DFT results

## TiMo2IrO8 (space group P2/m)
DFT (PBE) results
remark: doubtful
magnetic moment: 0.24 μB/atom

## ZrCuSiAs (space group P4/nmm), Ga_Si, Ga doping level: 25%
DFT (PBE) results
density of states within about 0.4 eV of the Fermi level: 0.213 states/eV per atom

## SnGeSeTe (space group Pm), sheet, 1 layer
DFT (LDA) results
remark: doubtful
electron affinity: 4.39 eV

## ordered Sn0.5Si0.5O2 (space group C222_1)
DFT (PBEsol) results
shear modulus (Hill average): 15.80 GPa
Young's modulus (Hill average): 30.56 GPa

## Mg2CdZnO4 (space group P3m1)
DFT (PBE) results
lowest optical phonon at the zone centre (negative if imaginary): 55.14 cm⁻¹

## Si (silicon), (001) surface plane, d_slab = 4.1 Å, hydrogen termination
HSE06@PBE results
electron affinity: 3.15 eV

## In2AlAsN2 (space group Cm)
PET-MAD-S 1.6 (machine-learned potential) results
shear modulus (Hill average): 45.14 GPa
Young's modulus (Hill average): 119.1 GPa
highest zone-centre vibration of the computed cell: 684.1 cm⁻¹
energy of mixing from In2AlN3 and In2AlAs3 in the Cmc21 structure: 187.3 meV/atom
Poisson's ratio (Hill average): 0.320
Vickers hardness (empirical estimate): 6.816 GPa

## TiS2 (titanium disulfide) (space group P-3m1), freestanding sheet, 1L
DFT (LDA) results
work function: 5.86 eV

## SnSi2 (space group I4_1/amd)
DFT (LDA) results
formation energy: 0.21 eV/atom

## CuNiZn2 (space group P4/mmm)
DFT (PBEsol) results
density: 8.809 g/cm³
mean distance to the nearest neighbour: 2.529 Å
mean distance from Cu to its 12 nearest neighbours: 2.569 Å
mean distance from Ni to its 12 nearest neighbours: 2.569 Å

## Li3Ga2AlO6 (space group C2/m)
MACE-MPA-0+D3(BJ) (machine-learned potential) results
remark: without LO-TO splitting
highest zone-center phonon: 614 cm-1

## NiMoP2 (space group P6_3/mmc), P_Mo⁰, pure-element reservoirs, 32-atom supercell
DFT (PBE) results
formation energy: 3.59 eV

## PtHgIn (space group P42/mmc)
PET-OMAD-S (machine-learned potential) results
bulk modulus: 100 GPa

## ordered Al1.5Ga0.5O3 (space group R3), Si_Ga, site fraction 1/4
PBEsol+D3(BJ) results
theoretical widest gap near the Fermi level: 4.291 eV
theoretical gap between filled and empty levels: 0.000 eV
lab value: Al1.5Ga0.5O3 (alloy, R-3c): band gap 7.88 eV (film, XPS energy-loss onset)

## D019 Mg3Sn
revPBE+D3(BJ) results
density of states within about 0.4 eV of the Fermi level: 0.391 states/eV per atom

## WMoS2Se2 (space group Cm), sheet, 5 layers
HSE06@PBE results
ionization potential: 5.17 eV

## InSbSeTe2 (space group R3m), freestanding sheet, 3 ML
PBE+D3(BJ) results
remark: doubtful
work function: 4.86 eV

## Zr4Ru2N (space group Fd-3m)
DFT (LDA) results
remark: doubtful: it includes the strain energy of another functional's geometry
formation energy: -1.02 eV/atom

## TiWBSe (space group P-6m2), S substituting for Se (next to 6 W), 1 in 8
DFT (PBEsol) results
lattice constant a: 3.294 Å
lattice constant c: 11.57 Å
mean distance from the doped site to its 6 nearest neighbours: 2.502 Å
change in volume per atom: -0.856 %

## ordered In0.25Ga0.5Al0.25P (space group P-4m2)
PBE+D3(BJ) results
theoretical widest gap near the Fermi level: 1.445 eV
theoretical gap between filled and empty levels: 1.445 eV

## ordered MoS0.5Se0.5Te (space group P3m1), S_Se⁰ (site 1 of 2), pure-element reservoirs, 36-atom supercell
MACE-MPA-0 (machine-learned potential) results
remark: doubtful: it includes the strain energy of another functional's geometry
formation energy: -0.21 eV

## BaZnOSe (space group Pm)
PW91 results
remark: doubtful
hole mass (harmonic mean over directions): 0.677 m_e

## Li16Nb2N8O (space group R-3), S_N (site 1 of 2), site fraction 1/8
mBJ results
theoretical widest gap near the Fermi level: 2.649 eV
theoretical gap between filled and empty levels: 1.088 eV

## alpha-tin monosulfide (space group Pnma), freestanding sheet, 3 ML
rev-vdW-DF2 results
cleavage energy: 0.52 J/m2

## ordered Zr0.5Ti0.5Si (space group Pmn2_1), (010) surface plane, film 20.1 angstroms in thickness
DFT (PBEsol) results
mean distance to the nearest neighbour: 2.510 Å
distance between the film's outermost nuclei: 18.57 Å
shortest distance between two atoms: 2.399 Å

## orthorhombic TiNiSi (space group Pnma), (001) surface, 14.1 Å film
DFT (PBE) results
work function: 3.87 eV

## ordered Ga0.4Al0.6P0.4As0.6 (space group Cm), (010) surface plane, film 5.9 angstroms in thickness
SCAN results
remark: doubtful: it includes the strain energy of another functional's geometry
surface energy: 0.93 J/m2

## ScAlB2N4 (space group P3m1)
DFT (PBEsol) results
hole mass (harmonic mean over directions): 0.779 m_e
highest zone-centre vibration of the computed cell: 1148 cm⁻¹

## ZrS (zirconium monosulfide), (110) surface slab, ca. 8 Å thick, outermost sulfur exchanged for tellurium
PW91 results
work function: 3.94 eV

## ZnIn2Te4 (space group I-4)
rSCAN results
volume: 34.1 Å³/atom

## SrBi2O6 (space group P-31m), (11-20) surface, 11.1 Å film
DFT (PBEsol) results
theoretical band gap: 0.87 eV
lab value: bulk SrBi2O6 (P-31m): optical gap 2.0 eV (diffuse reflectance)

## Hf2Zr2C3N (space group R-3m)
DFT (PBEsol) results
lattice constant a: 3.265 Å
lattice constant c: 31.95 Å